Computed values

Crystal, Space group, System, Functional, Volume per atom [Å3/atom], measured
tetragonal CuIr2Ta, "I4/mmm, No. 139", biaxially strained by +0.8% in the (001) plane, r2SCAN+SOC, 14.5, -
TiNb4, R-3m, -, DFT-PBEsol, 17.3, -
trigonal C6Si2VW3, "P3m1, No. 156", -, PET-MAD-S 1.6 (machine-learned potential), 11.6, -
chalcopyrite MgP2Sn, -, -, DFT-PBEsol, 24.8, -
orthorhombic Cu2GeS2Te, "Imm2, No. 44", -, DFT-PBEsol, 20.4, -
tetragonal S4Ti5, "I4/m, No. 87", -, DFT-PBEsol, 15.9, -
hexagonal perovskite BaNiO3, -, -, r2SCAN+rVV10, 13.0, volume = 13.20 Å³/atom (diffraction)
trigonal AgAl2CuO4, "P-3m1, No. 164", superlattice period 2 + 2, PET-OMat-S (machine-learned potential), 10.8, -
tetragonal HgMgP4Sn2, "I-4, No. 82", uniaxially strained by +0.8% along [001], vdW-DF-cx, 25.5, -
Cu3Sn, I4/mmm, -, DFT-PBEsol, 13.8, "Cu3Sn (Cmcm): volume = 14.27 Å³/atom (293 K, diffraction)"
Lu3Pd6Ag2Au, C2/m, -, HSE12s, 17.5, -
monoclinic CuIr4Sn4Zn, "C2/m, No. 12", -, SevenNet-l3i5 (machine-learned potential), 18.6, -
monoclinic Al2GaTe3, "C2/m, No. 12", -, rVV10, 31.9, -
rhombohedral GeMg3Rh3, "R-3m, No. 166", -, DFT-r2SCAN, 16.0, -
ScO2, C2/m, -, SevenNet-0 (machine-learned potential), 10.9, -
monoclinic Hg2SeTe2Zn, "Cm, No. 8", -, DFT (LDA), 29.6, -
hexagonal AsHf4O2Te, "P-6m2, No. 187", -, DFT-PBEsol, 16.1, -
cubic CsN4RbV2, "F-43m, No. 216", -, DFT-HSE06, 17.5, -
Tl3Cd2Cl7, I4/mmm, -, DFT-PBEsol, 28.1, -
trigonal ScZn2, "P-3m1, No. 164", -, DFT-HSE06, 17.3, -
orthorhombic AlInPSb, "P2221, No. 17", -, DFT (LDA), 26.3, -
monoclinic O4PdSe, "C2/c, No. 15", -, SevenNet-l3i5 (machine-learned potential), 17.0, -
monoclinic HfPtS8Sn2, "C2/m, No. 12", biaxially strained by -1.5% in the (100) plane, DFT-PBEsol, 21.8, -
monoclinic CsI4In2Tl, "P2/m, No. 10", uniaxially strained by -0.5% along [010], DFT-PBEsol, 43.7, -